{"formula": "vysotskite (palladium sulfide)", "sg": "P42/m", "experiment": "volume = 17.08 Å³/atom (diffraction)", "xc": "PET-OMAD-S (machine-learned potential)", "volume [Å³ per atom]": 16.9}
{"formula": "Sb2Te2S", "sg": "R3m", "xc": "DFT (LDA)", "volume [Å³ per atom]": 28.0}
{"formula": "ordered In0.375Ga0.5Al0.125S", "sg": "P3m1", "xc": "HSE06@PBE", "computed band gap [eV]": 2.03}
{"formula": "neodymium oxybromide (NdOBr)", "sg": "Cmme", "case": "ε_[100] = +0.75%, uniaxial", "xc": "DFT-PBEsol", "remark": "doubtful: the gap is so narrow that the bands may be inverted", "mean electron mass [electron masses]": 4.93}
{"formula": "Mn2Sr2BaO6", "sg": "I4/mmm", "xc": "PBE+U", "energy of formation [eV per atom]": -2.61}
{"formula": "Sn2HfGeO8", "sg": "Pmmm", "case": "biaxially strained by +1.6% in the (100) plane, cell otherwise fixed", "xc": "DFT-r2SCAN", "energy relative to the unstrained cell [meV/atom]": 7.828, "mean in-plane stress, positive in tension [GPa]": 6.883}
{"formula": "tantalum dioxyfluoride (TaO2F)", "sg": "P4/mmm", "case": "ε_[001] = -3.6%, uniaxial", "experiment": "unstrained TaO2F (perovskite-type with empty A site, Pm-3m): band gap = 4.1 eV (powder, diffuse reflectance)", "xc": "HSE06@PBE", "computed smallest direct gap [eV]": 4.296}
{"formula": "Ta2CS", "sg": "R-3m", "case": "biaxially strained by -3.6% in the (10-10) plane, cell otherwise fixed", "xc": "PET-OMAD-S (machine-learned potential)", "energy relative to the unstrained cell [meV/atom]": 57.64, "mean in-plane stress, positive in tension [GPa]": -20.86}
{"formula": "MgLi", "sg": "P-6m2", "case": "ε_biax = -0.75% in the (10-10) plane", "xc": "MEAM (force field)", "volume [Å³ per atom]": 20.8}
{"formula": "ordered Zr0.25Ti0.75Si", "sg": "Pmmm", "xc": "PET-OMAD-S (machine-learned potential)", "lowest optical phonon at the zone centre (negative if imaginary) [cm⁻¹]": -40.07}
{"formula": "TlFe2", "sg": "Cmmm", "xc": "DFT-PBEsol", "remark": "not the ground state", "density of states within about 0.4 eV of the Fermi level [states/eV per atom]": 0.905, "largest spin moment on one atom [μB]": 2.300}
{"formula": "FePd3Ni3Al", "sg": "P-4m2", "xc": "DFT-PBEsol", "density of states within about 0.2 eV of the Fermi level [states/eV per atom]": 0.747, "spin polarisation near the Fermi level [%]": -41.20, "largest spin moment on one atom [μB]": 3.052}
{"formula": "ordered Sn0.25Ge0.125Si0.625", "sg": "P-42m", "xc": "DFT (LDA)", "bulk modulus [GPa]": 77}
{"formula": "Fe2ReSi", "sg": "Fm-3m", "xc": "SevenNet-0 (machine-learned potential)", "lowest optical phonon at the zone centre (negative if imaginary) [cm⁻¹]": 128.8}
{"formula": "Ti2PdNiSi2", "sg": "P21/m", "xc": "DFT-PBE", "energy of formation [eV per atom]": -0.85}
{"formula": "ZnGe2O5", "sg": "P-1", "xc": "rigid-ion Morse (force field)", "lowest optical phonon at the zone centre (negative if imaginary) [cm⁻¹]": 118.0}
{"formula": "ordered Ba0.5Sr0.5ZrO3", "sg": "Amm2", "case": "ε_[010] = +1.5%, uniaxial", "xc": "DFT-PBE", "hole mass (harmonic mean over directions) [m_e]": 1.318}
{"formula": "MnFe2", "sg": "C2/m", "case": "-0.75% biaxial strain in the (001) plane", "xc": "DFT-PBEsol", "lattice constant a [Å]": 7.657, "lattice constant b [Å]": 3.416, "lattice constant c [Å]": 2.457, "density [g/cm³]": 9.003, "mean distance to the nearest neighbour [Å]": 2.401, "shortest distance from Fe to its first shell of neighbours [Å]": 2.387}
{"formula": "cesium lead bromide (CsPbBr3)", "sg": "Pm-3m", "case": "at the lattice parameters of CsPbI3", "xc": "LAK", "computed smallest direct gap [eV]": 2.720}
{"formula": "MgZn2O3", "sg": "P63mc", "case": "+1.6% uniaxial strain along [1-100]", "xc": "DFT-PBEsol", "energy relative to the unstrained cell [meV/atom]": 1.087, "uniaxial stress, positive in tension [GPa]": 1.949}
{"formula": "tantalum pentoxide (Ta2O5)", "sg": "C2/m", "experiment": "Ta2O5 (phase not stated): formation enthalpy = -2090 kJ/mol (298 K)", "xc": "DFT-r2SCAN", "energy of formation [eV per atom]": -2.96}
{"formula": "In2NSb", "sg": "P3m1", "xc": "DFT-PBE", "density [g/cm³]": 6.113, "mean distance to the nearest neighbour [Å]": 2.374, "lattice constant a [Å]": 3.973, "lattice constant c [Å]": 7.260, "mean distance from the Sb site to its 4 nearest neighbours [Å]": 2.846}
{"formula": "VTiGe4", "sg": "F222", "case": "ε_[010] = +2%, uniaxial", "xc": "PET-OMat-S (machine-learned potential)", "energy relative to the unstrained cell [meV/atom]": 3.644, "uniaxial stress, positive in tension [GPa]": 3.674}
{"formula": "Cd2MgSe3", "sg": "I-4m2", "xc": "HSE06@PBE", "computed smallest direct gap [eV]": 1.876}